{"formula": "ScGa5N6", "sg": "P3m1", "xc": "DFT (LDA)", "ρ_calc [g/cm³]": 5.753, "average distance from each atom to its closest neighbor [Å]": 1.942, "lattice constant a [Å]": 3.195, "unit cell dimension c [Å]": 15.60, "average of the 4 shortest interatomic distances from the Sc site [Å]": 2.023}
{"formula": "NbMoN2", "sg": "#164", "xc": "SCAN", "calculated Eg [eV]": 0.0}
{"formula": "InTe", "case": "two-dimensional (2D) nanosheet", "xc": "DFT-PBE", "average in-plane Young's modulus Y2D [N/m]": 40.69}
{"formula": "Nb", "sg": "#229", "observed": "volume 17.98 Å³/atom (diffraction)", "xc": "optB88-vdW", "volume [A^3/atom]": 18}